First-principles data

| compound | space group | case | theory | remark | computed minimum direct band gap [eV] | measured |
|---|---|---|---|---|---|---|
| InAlGa2S6 | Cm | (010) surface, 3.7 Å film | HSE06@PBE | - | 2.466 | - |
| tetragonal ZrHfO4(100) surface | I-4m2 | film 8.1 angstroms in thickness | DFT-PBEsol | - | 4.201 | - |
| rock-salt PbTe | Fm-3m | (001) surface, 13.1 Å film | DFT-HSE06 | - | 1.633 | bulk PbTe (rocksalt, Fm-3m): smallest direct gap 0.32 eV (300 K, direct) |
| rhombohedral Li2TaNbO6(11-20) surface | R-3 | film 10.4 angstroms in thickness | HSE06@PBE | doubtful: the cells may differ in a second way, such as a distortion that only some of them made, so their differences needn't come from the stated change | 5.140 | - |
| orthorhombic LiCuBr2(100) surface | Pmn21 | film 8.0 angstroms in thickness | DFT (LDA) | - | 1.727 | - |
| rutile-type SiO2(100) surface | - | film 8.4 angstroms in thickness | LAK | - | 5.679 | bulk SiO2 (P42/mnm): optical gap 8.75 eV (single crystal, 290 K, optical absorption threshold) |
| Zn5S2Se2Te | I-4m2 | - | DFT-PBE | - | 1.005 | - |
| LiBC | P63/mmc | (11-20) surface, 6.9 Å film | PBE0@PBE | - | 2.308 | - |